Ge3C in P3m1, No. 156 by PBEsol => DOS within ~0.2 eV of EF 0.225 states/eV per atom, average Fermi velocity 4.633 10⁵ m/s
Ag6AuPd in P4/mmm, No. 123, -2.4% (001) biaxial strain, out-of-plane dimension fixed by LDA => DOS within ~0.2 eV of EF 0.221 states/eV per atom
Co2Sc in Fd-3m, No. 227 by vdW-DF-C09 => DOS within ~0.2 eV of EF 1.204 states/eV per atom, spin polarisation near the Fermi level -24.88 %, highest spin magnetic moment among all atomic sites 0.233 μ_B
W5Mo3 in P2, at 8 GPa by rSCAN => DOS within ~0.2 eV of EF 0.456 states/eV per atom
NiFe in Pm-3m, No. 221 by rev-vdW-DF2 => DOS within ~0.2 eV of EF 1.580 states/eV per atom, average Fermi velocity 2.378 10⁵ m/s, spin polarisation near the Fermi level -82.83 %, highest spin magnetic moment among all atomic sites 2.686 μ_B [experiment: NiFe (alloy, Fm-3m): ordered moment = 2.6 μB (for Fe, neutron diffuse scattering)]
TaNbS4 in P-6m2 by LAK => DOS within ~0.2 eV of EF 0.779 states/eV per atom
1T-TiSSe by PBEsol => DOS within ~0.2 eV of EF 0.239 states/eV per atom, average Fermi velocity 3.580 10⁵ m/s
VNbS2Se2 in P-6m2, at 1.5 GPa by PBE+D3(BJ) => DOS within ~0.2 eV of EF 0.548 states/eV per atom, spin polarisation near the Fermi level 0.94 %, highest spin magnetic moment among all atomic sites 0.870 μ_B
ZnGeN2 in P-6m2, No. 187 by PBE+D3(BJ) (remark: doubtful) => DOS within ~0.2 eV of EF 0.339 states/eV per atom
orthorhombic NiGe in Pnma, No. 62 by LDA => DOS within ~0.2 eV of EF 0.306 states/eV per atom
Ta3S5Te, 2D form by PBE (remark: doubtful) => DOS within ~0.2 eV of EF 0.327 states/eV per atom
hexagonal close-packed Os, -1% uniaxial strain parallel to [11-20] by PBEsol => DOS within ~0.2 eV of EF 0.573 states/eV per atom, average Fermi velocity 7.991 10⁵ m/s, energy relative to the unstrained structure 3.044 meV per atom, uniaxial stress (tension positive) -7.011 GPa
Sn4Ag3Au in C2/m, No. 12, using the AuCu3Sn4 cell parameters by revTPSS => DOS within ~0.2 eV of EF 0.287 states/eV per atom
Pt3S2Se4 in P3m1, No. 156 by PBEsol (remark: doubtful) => DOS within ~0.2 eV of EF 0.209 states/eV per atom
InBPAs in R3m by LDA => DOS within ~0.2 eV of EF 0.287 states/eV per atom, average Fermi velocity 6.694 10⁵ m/s, elastic modulus C11 192.2 GPa, elastic modulus C12 61.78 GPa, elastic modulus C13 21.64 GPa, elastic modulus C33 63.54 GPa
WSnTe4 in P3m1 by rev-vdW-DF2 => DOS within ~0.2 eV of EF 0.581 states/eV per atom
CuCrSeTe in P3m1, No. 156 by PBE => DOS within ~0.2 eV of EF 0.231 states/eV per atom, average Fermi velocity 3.279 10⁵ m/s, spin polarisation near the Fermi level 67.14 %, highest spin magnetic moment among all atomic sites 2.837 μ_B
BaCaNb2O6 in P4/mmm by r2SCAN+rVV10 (remark: doubtful) => DOS within ~0.2 eV of EF 0.243 states/eV per atom
Zn2HgSe3 in Immm, No. 71 by LDA => DOS within ~0.2 eV of EF 0.335 states/eV per atom
B2 RuSc in Pm-3m, No. 221, -1.5% uniaxial strain parallel to [110] by PBEsol => DOS within ~0.2 eV of EF 0.894 states/eV per atom, average Fermi velocity 5.295 10⁵ m/s, energy relative to the unstrained structure 1.744 meV per atom, uniaxial stress (tension positive) -2.278 GPa
Ga2Ni2N in P4/mmm, No. 123 by PBE => DOS within ~0.2 eV of EF 0.547 states/eV per atom
Ti in Fm-3m, No. 225 by PBE => DOS within ~0.2 eV of EF 1.724 states/eV per atom, average Fermi velocity 3.372 10⁵ m/s, Hill-averaged shear modulus GH 36.69 GPa, Young's modulus E in the Hill approximation 98.84 GPa, elastic modulus C11 132.5 GPa, elastic modulus C12 95.38 GPa [experiment: Ti (P63/mmc): shear modulus = 43 GPa (approximate); Ti (hcp, P63/mmc): Young's modulus = 117 GPa]
In4NPAs2 in P-42m, at 2 GPa by PBEsol (remark: doubtful) => DOS within ~0.2 eV of EF 0.069 states/eV per atom
FeVN2Cl2 in P-6m2, +2% uniaxial strain along [1-100] by rev-vdW-DF2 => DOS within ~0.2 eV of EF 0.453 states/eV per atom, spin polarisation near the Fermi level 18.86 %, highest spin magnetic moment among all atomic sites 3.406 μ_B, energy relative to the unstrained structure 2.746 meV per atom, uniaxial stress (tension positive) 2.981 GPa